Benchmark for Pu3Pb (Pm-3m)

Volume
- lab: 26.57 Å³/atom (diffraction)
- calculated, DFT-r2SCAN: 27.92 Å³/atom